| Crystal | Space group | Case | measured | Method | Remark | Result |
|---|---|---|---|---|---|---|
| β-HgS | F-43m | As substituting for Hg, 1 in 27 | HgS (F-43m): optical gap 0.54 eV (film, absorption edge from transmission and reflection) | hybrid DFT (HSE06) | doubtful | computed maximum gap around the Fermi energy 0.609 eV; computed energy of the lowest unoccupied state relative to the highest occupied state 0.000 eV |
| beta-Na2ThF6 | - | Cl_F center (3-fold site), 1 out of 18 | - | r2SCAN+D3(BJ)-ATM | - | computed maximum gap around the Fermi energy 6.253 eV; computed energy of the lowest unoccupied state relative to the highest occupied state 6.253 eV |
| Mg2AgO6I | R3 | - | - | hybrid DFT (HSE06) | doubtful | computed maximum gap around the Fermi energy 2.325 eV |
| CsMg2Zn2As3 | P-4m2, no. 115 | K_Cs center, 1 out of 4 | - | HISS | - | computed maximum gap around the Fermi energy 1.777 eV; computed energy of the lowest unoccupied state relative to the highest occupied state 1.777 eV |
| MnB2TiO6 | R-3 | Al substituting for B, 12.5% Al | - | r2SCANh | - | computed maximum gap around the Fermi energy 2.716 eV; computed energy of the lowest unoccupied state relative to the highest occupied state 2.716 eV; total magnetization of the cell 20 μ_B; largest atomic spin magnetic moment 4.466 μ_B |
| Bi2SSeCl2 | P3m1, no. 156 | Sb_Bi center (next to 3 Cl and 3 Se), 1 out of 8 | - | HSE06+D3 | - | computed maximum gap around the Fermi energy 2.005 eV; computed energy of the lowest unoccupied state relative to the highest occupied state 2.005 eV |
| ordered GeSb2Se0.5Te3.5 | Cm, no. 8 | Ti_Sb center (site 1 of 4), 1 out of 12 | - | PBE0 | - | computed maximum gap around the Fermi energy 0.989 eV; computed energy of the lowest unoccupied state relative to the highest occupied state 0.989 eV; total magnetization of the cell 1 μ_B; largest atomic spin magnetic moment 0.971 μ_B |
| Sr4BiTe2Br | I4/mmm, no. 139 | - | - | DFT (PBEsol) | - | computed maximum gap around the Fermi energy 0.862 eV; computed energy of the lowest unoccupied state relative to the highest occupied state 0.862 eV |
| Ge2SeTe | R3m | As substituting for Te, 1 in 7 | - | rMGGAC | - | computed maximum gap around the Fermi energy 0.517 eV; computed energy of the lowest unoccupied state relative to the highest occupied state 0.000 eV |
| CdGaNO | Pca2_1, no. 29 | - | - | hybrid DFT (HSE06) | - | computed maximum gap around the Fermi energy 1.672 eV; computed energy of the lowest unoccupied state relative to the highest occupied state 1.672 eV |
| Cd2InSbO6 | R3, no. 146 | O_i^0 center, supercell of 30 atoms | - | hybrid DFT (HSE06) | - | computed maximum gap around the Fermi energy 2.459 eV; computed energy of the lowest unoccupied state relative to the highest occupied state 2.459 eV |
| zinc telluride (ZnTe) | P6_422, no. 181 | - | ZnTe (zincblende, F-43m): band gap 2.3 eV | GLLB-SC | - | computed maximum gap around the Fermi energy 0.734 eV; computed energy of the lowest unoccupied state relative to the highest occupied state 0.734 eV |
| stannite Cu2CdSiTe4 | I-42m, no. 121 | - | - | DSH | - | computed maximum gap around the Fermi energy 1.422 eV; computed energy of the lowest unoccupied state relative to the highest occupied state 1.422 eV |
| RuAl2 | Fddd, no. 70 | - | band gap 0.3 eV (polycrystal, 95% dense, Arrhenius fit of resistivity above 500 K) | PBE0 | - | computed maximum gap around the Fermi energy 1.311 eV; computed energy of the lowest unoccupied state relative to the highest occupied state 1.311 eV |
| Sr2SiS4 | Ama2, no. 40 | Vac_S^0 center (5-fold site), supercell of 28 atoms | undoped Sr2SiS4 (monoclinic P21/m): band gap 4.35 eV (powder, diffuse reflectance) | r2SCAN0 | - | computed maximum gap around the Fermi energy 3.883 eV; computed energy of the lowest unoccupied state relative to the highest occupied state 3.883 eV |
| diniobium pentoxide (Nb2O5) | P-1, no. 2 | Ru_Nb center, 1 out of 8 | undoped Nb2O5 (amorphous): band gap 3.4 eV | HISS | - | computed maximum gap around the Fermi energy 3.372 eV; computed energy of the lowest unoccupied state relative to the highest occupied state 3.372 eV; total magnetization of the cell 3 μ_B; largest atomic spin magnetic moment 1.534 μ_B |
| BaNiSe2O8 | R-3, no. 148 | Vac_O^0 center (4-fold site), supercell of 36 atoms | - | DFT (r2SCAN) | - | computed maximum gap around the Fermi energy 2.794 eV; computed energy of the lowest unoccupied state relative to the highest occupied state 2.794 eV |
| beryllium monoxide (BeO) | P4_2/mnm, no. 136 | - | BeO (P63mc): band gap 10.6 eV | MS0 | - | computed maximum gap around the Fermi energy 8.262 eV; computed energy of the lowest unoccupied state relative to the highest occupied state 8.262 eV |
| α-AgGaO2 | R-3m | Al substituting for Ga, 1 in 13 | undoped AgGaO2 (α, delafossite, R-3m): band gap 2.38 eV | hybrid DFT (HSE06) | - | computed maximum gap around the Fermi energy 2.086 eV; computed energy of the lowest unoccupied state relative to the highest occupied state 2.086 eV |
| ordered Hf0.75Zr0.25O2 | Amm2, no. 38 | Vac_O^0 center (site 1 of 6), supercell of 24 atoms | - | hybrid DFT (HSE06) | - | computed maximum gap around the Fermi energy 3.302 eV; computed energy of the lowest unoccupied state relative to the highest occupied state 2.168 eV |
| tetragonal calcium wolframate | - | Pb_Ca center, Pb doping level: 25% | - | hybrid DFT (HSE06) | - | computed maximum gap around the Fermi energy 5.049 eV; computed energy of the lowest unoccupied state relative to the highest occupied state 5.049 eV |
| CsRbAuP | Amm2, no. 38 | - | - | evGW0@r2SCAN | - | computed maximum gap around the Fermi energy 1.454 eV; computed energy of the lowest unoccupied state relative to the highest occupied state 1.454 eV |
| In3SeF7 | - | O_F center (site 1 of 3) in a sheet, 1 out of 21 | - | hybrid DFT (HSE06) | - | computed maximum gap around the Fermi energy 3.713 eV; computed energy of the lowest unoccupied state relative to the highest occupied state 0.127 eV; total magnetization of the cell 1 μ_B; largest atomic spin magnetic moment 0.278 μ_B |
| wolframite-type magnesium molybdate | - | Cr_Mo center, 1 out of 4 | MgMoO4 (C2/m): optical gap 4.97 eV (the energy at which the edge's Urbach tails converge, from 100 to 500 K, by optical absorption, on a single crystal) | RS-DDH | - | computed maximum gap around the Fermi energy 3.646 eV; computed energy of the lowest unoccupied state relative to the highest occupied state 3.646 eV |
| Pb5Sn2Se6Te | P1, no. 1 | - | - | hybrid DFT (HSE06) | - | computed maximum gap around the Fermi energy 0.334 eV; computed energy of the lowest unoccupied state relative to the highest occupied state 0.334 eV |
| ordered PbS0.625Se0.375 | P-1, no. 2 | Te_Se center (site 1 of 2), 1 out of 6 | - | hybrid DFT (HSE06) | - | computed maximum gap around the Fermi energy 0.803 eV; computed energy of the lowest unoccupied state relative to the highest occupied state 0.803 eV |
| tetragonal scheelite BiVO4 | I41/a | Hf substituting for V, 1 in 4 | - | hybrid DFT (HSE06) | - | computed maximum gap around the Fermi energy 2.502 eV; computed energy of the lowest unoccupied state relative to the highest occupied state 0.000 eV |
| YSc2AlN4 | R-3m, no. 166 | Al_Y^0 center, supercell of 32 atoms | - | r2SCAN+rVV10 | - | computed maximum gap around the Fermi energy 0.742 eV; computed energy of the lowest unoccupied state relative to the highest occupied state 0.742 eV |
| Y2Sc2In3N7 | R3m, no. 160 | Vac_In^0 center (site 1 of 3), supercell of 42 atoms | - | MS-PBEl | doubtful: the moment doesn't fit the electron count, so bands are partly filled on this k-mesh | computed maximum gap around the Fermi energy 1.504 eV; computed energy of the lowest unoccupied state relative to the highest occupied state 0.000 eV |
| Ag4TeO4S | P2_13, no. 198 | Br_S center, 1 out of 4 | - | hybrid DFT (HSE06) | - | computed maximum gap around the Fermi energy 1.214 eV; computed energy of the lowest unoccupied state relative to the highest occupied state 0.000 eV |
| Ag3NbSe2Te2 | Cmm2, no. 35 | Nb_i^0 center, supercell of 32 atoms | - | HISS | - | computed maximum gap around the Fermi energy 1.271 eV; computed energy of the lowest unoccupied state relative to the highest occupied state 1.271 eV; total magnetization of the cell 1 μ_B; largest atomic spin magnetic moment 0.858 μ_B |
| CaInGaF6 | P312, no. 149 | - | - | mBEEF | - | computed maximum gap around the Fermi energy 4.146 eV; computed energy of the lowest unoccupied state relative to the highest occupied state 4.146 eV |